Simulation summary

rock-salt CaS, (111) plane strained biaxially by +1.6%
functional: PBE0@PBE
computed direct gap E$_g$,dir: 5.078 eV
measured: unstrained CaS (NaCl structure, Fm-3m): smallest direct gap 5.34 eV (2 K, at X)

tetragonal Sc$_2$AlC$_2$ (scandium aluminum carbide) (I4/mmm)
functional: r2SCAN+rVV10
computed E$_{gap}$: 0.00 eV

tetragonal LaIrSi$_3$ (lanthanum iridium silicide) (I4mm)
functional: PBEsol
unit cell dimension a: 4.255 Å
unit-cell parameter c: 9.814 Å
volumetric mass density: 7.765 g/cc
mean nearest-neighbor separation: 2.524 Å
distance from silicon to the closest atom in its first coordination shell: 2.367 Å
longest Si bond length in the first coordination shell: 2.588 Å
measured: a = 4.278, c = 9.83 Å (diffraction)

cubic ScPd$_2$Al intermetallic (Fm$\bar{3}$m), keeping the ScAg$_2$Al lattice
functional: PBEsol
mean nearest-neighbor separation: 2.819 Å
average distance from the Pd site to its 8 nearest neighbors: 2.819 Å

monoclinic YIn$_2$Cu$_3$O$_6$ (yttrium indium copper oxide) (C2/m)
functional: PBEsol+U
conduction-band effective mass: 0.54 mₑ

CdTe (cadmium telluride)
functional: HSE06@PBE
computed E$_{gap}$: 1.50 eV
measured: band gap 1.56 eV (0 K)

rhombohedral GeSe
functional: GW (G₀W₀@PBE)
remark: doubtful: the step to a band edge, which was taken from another method's bands, may not hold here
computed E$_{gap}$: 0.22 eV
measured: GeSe (Pnma): band gap 1.13 eV (single crystal, room-temperature absorption)

InP (indium phosphide), biaxially strained by -1.5% in the (001) plane, cell otherwise fixed
functional: PBE0@PBE
computed E$_{gap}$: 2.14 eV
measured: unstrained InP (zinc blende, F-43m): band gap 1.34 eV (300 K)

ZnSiN2 (R-3m)
functional: PET-OMat-S (machine-learned potential)
ΔH$_f$: -0.37 eV per atom

tetragonal SnZrSe$_4$ (tin zirconium selenide) (I$\bar{4}$)
functional: LDA
ΔH$_f$: -0.56 eV per atom

perovskite H$_3$KMg, uniaxial [111] strain of -0.75%
functional: PBEsol
computed E$_{gap}$: 2.40 eV

cubic BMg$_3$Pb (Pm$\bar{3}$m)
functional: LDA
ΔH$_f$: 0.17 eV per atom

tetragonal LuO$_8$P$_2$Sc (I$\bar{4}$m2)
functional: mBJ
conduction-band effective mass: 6.09 mₑ

trigonal Hf$_2$VN$_3$ (hafnium vanadium nitride) (P$\bar{3}$m1)
functional: PBE
remark: doubtful
electronic DOS in a window of about ±0.2 eV centered on the Fermi energy: 0.485 states/eV per atom

Al2AsSb (P-4m2), at 1 GPa
functional: GW (G₀W₀@PBEsol)
computed E$_{gap}$: 1.25 eV

O3-CoNaO$_2$
functional: r2SCAN
mean atomic volume: 9.3 Å3/atom

rhombohedral ordered Ga$_{0.5}$Al$_{0.5}$P (R3m)
functional: PBEsol
volumetric mass density: 3.245 g/cc
mean nearest-neighbor separation: 2.361 Å
unit cell dimension a: 3.858 Å
unit-cell parameter c: 18.90 Å
average distance from the Ga site to its 4 nearest neighbors: 2.361 Å

rock-salt MgS, external pressure of 15 GPa
functional: PBE
mean atomic volume: 15.4 Å3/atom
measured: MgS (Fm-3m) at ambient pressure: volume 17.61 Å³/atom (diffraction)

trigonal CaCd$_2$P$_2$ (calcium cadmium phosphide) (P$\bar{3}$m1)
functional: PBEsol
computed direct gap E$_g$,dir: 0.883 eV
measured: band gap 1.58 eV (powder, photoluminescence)

tetragonal VPdSi (vanadium palladium silicide) (P4/nmm)
functional: MACE-MPA-0 (machine-learned potential)
remark: without LO-TO splitting
maximum zone-center phonon frequency (no LO-TO splitting): 403 cm⁻¹

GaAs (gallium arsenide), uniaxial [110] strain of -1.2%
functional: PET-OMat-S (machine-learned potential)
κ$_l$,avg (300 K): 32.76 W/(m K)
directionally averaged lattice thermal conductivity at 300 K without isotope scattering: 33.39 W/(m K)
measured: unstrained GaAs (F-43m): thermal conductivity 46 W/(m K) (typical value)

cubic AuZnAs (gold zinc arsenide) (F$\bar{4}$3m)
functional: PBEsol
electronic DOS in a window of about ±0.2 eV centered on the Fermi energy: 0.259 states/eV per atom
average Fermi velocity: 7.677 10⁵ m/s

trigonal CuIr intermetallic (P$\bar{3}$m1)
functional: r2SCAN
resistivity–mean free path product in the basal plane: 6.257 10⁻¹⁶ Ω m²
ρλ figure of merit for c-axis transport: 7.901 10⁻¹⁶ Ω m²

hexagonal TaMoN$_2$ (tantalum molybdenum nitride) (P$\bar{6}$m2)
functional: r2SCAN
softest optical mode frequency at q = 0 (negative if unstable): 155.9 cm⁻¹